DFT results

magnesium cadmium zinc telluride Mg2CdZnTe4 in #38 by r²SCAN+D3(BJ) → total (electronic + ionic) dielectric constant 8.7
K2NaLiZn2S4 in C222 by PBEsol (remark: doubtful) → directionally averaged hole effective mass (harmonic mean) 1.146 m_e
AlB3P4 in #8, -0.8% equibiaxial strain in (010) by PBEsol → computed smallest direct gap 0.644 eV
Sr2HgO2Cl2 in #12 by LDA (remark: doubtful: it includes the strain energy of another functional's geometry) → E_form -2.31 eV/atom
TaAl in P21/m by PBEsol → N(E) within ~0.2 eV of EF 0.492 states/eV per atom, ⟨vF⟩ 4.268 10⁵ m/s, Hill-averaged shear modulus GH 62.19 GPa, Hill-averaged Young's modulus 165.5 GPa, ν (Hill average) 0.331, polycrystalline longitudinal sound velocity 4.833 km/s
La3Bi6SbAs2 in #12, +1% equibiaxial strain in (010) by HISS+SOC → N(E) within ~0.4 eV of EF 0.508 states/eV per atom
Pt2SiGe3 in #156, constrained to the Sn2SiGe3 lattice by PET-OMat-S (machine-learned potential) (remark: doubtful: a control may not isolate what it is meant to, or may not be quite as described) → minimum optical phonon frequency ω_min at the Γ point (imaginary modes negative) 14.31 cm-1
strontium platinum fluoride SrPtF in #166 by r²SCAN+rVV10 (remark: doubtful: the gap is so narrow that the bands may be crossed or inverted) → computed band gap Eg 0.02 eV
Zr-Ti-Cu compound Zr4TiCu in #123 by PET-OMat-S (machine-learned potential) → bulk modulus K 94 GPa
cadmium mercury zinc telluride CdHgZn2Te4 in #8 by PET-OMat-S (machine-learned potential) → E_form -0.38 eV/atom
Cd5HgSe3Te3 in #156 by r2SCAN (remark: doubtful) → phonon thermal conductivity perpendicular to the c-axis at 300 K 1.888 W/mK
CsRb2Ir3S6 in Cm, -2% biaxial strain in the (001) plane by DD-RSH-CAM → computed band gap Eg 2.74 eV
Ga5SbAs4 in #119 by GFN1-xTB (tight binding) → minimum optical phonon frequency ω_min at the Γ point (imaginary modes negative) 31.58 cm-1
α-V2O5 in #59, +4.5% [010] uniaxial strain, lateral dimensions fixed by PBEsol (remark: without LO-TO splitting) → highest Γ-point phonon frequency 1020 cm-1; vs lab value: unstrained V2O5 (Pmmn): highest zone-centre phonon 992 cm⁻¹ (Raman spectroscopy)
calcium iridium manganese silicide CaIrMnSi2 in #119 by r²SCAN+rVV10 → E_form -0.77 eV/atom
hafnium tin oxide HfSnO4 in #65, -1.5% equibiaxial strain in (100) by PET-MAD-S 1.6 (machine-learned potential) → mean atomic volume 12.0 Å^3/atom